DFT results

Crystal & Space group & Functional & Volume [A^3/atom] & observed \\
\hline
orthorhombic RbSn$_3$As$_3$ & Pnma & r2SCAN+rVV10 & 30 & - \\
triclinic Cu$_2$ZnSnSeS$_3$ & P1 & r²SCAN & 21 & - \\
orthorhombic S & Pbcn & r2SCAN+D4 & 26 & volume 26.33 Å³/atom (diffraction) \\
BiKP₂S₆ & P2₁ & r2SCAN+rVV10 & 24 & volume 24.25 Å³/atom (293 K, diffraction) \\
rhombohedral Sr$_2$NBr & R$\bar{3}$m & r²SCAN & 25 & volume 24.37 Å³/atom (diffraction) \\
monoclinic Ni$_5$O$_6$ & C2/m & r²SCAN & 9 & - \\
B1 ZrN & - & r²SCAN & 12 & volume 11.99 Å³/atom (diffraction) \\
brunogeierite (Fe$_2$GeO$_4$) & - & HSE & 11 & volume 10.63 Å³/atom (diffraction) \\
hexagonal Ti$_8$AlC$_4$ & P6$_3$/mmc & r²SCAN & 13 & - \\
orthorhombic NbNiH$_3$ & Cmcm & r²SCAN & 7 & - \\
orthorhombic CsBaBi & Pnma & r2SCAN+rVV10 & 49 & - \\
tetragonal AgCuZnGeTe$_4$ & I$\bar{4}$ & r²SCAN & 29 & - \\
SrRhCd & Pnma & r²SCAN & 23 & - \\
SrCa3O4 & Cmmm & r2SCANh & 15 & - \\
C15 CaPt$_2$ & Fd$\bar{3}$m & r²SCAN & 19 & - \\
GdZnGaGe2 & P3m1 & r²SCAN & 21 & - \\
cubic Zr$_6$Pd$_7$Al$_{16}$ & Fm$\bar{3}$m & r²SCAN & 16 & - \\
tetragonal Ti$_6$CN$_2$ & P4$_2$/mnm & r²SCAN & 13 & - \\
cubic CsNbN$_2$ & Fd$\bar{3}$m & r²SCAN & 22 & - \\
orthorhombic Ca$_3$Pd$_3$Ga$_8$ & Immm & r²SCAN & 19 & - \\
triclinic Cu$_{13}$Ga$_2$ & P$\bar{1}$ & r²SCAN & 12 & - \\
sigma-Ni2P2O7 & P21/c & r2SCAN+U & 10 & volume 10.42 Å³/atom (diffraction) \\
orthorhombic Sc$_2$Ni$_2$Pb & Cmmm & r²SCAN & 18 & - \\
monoclinic BiRuTe & P2$_1$/c & r²SCAN & 24 & - \\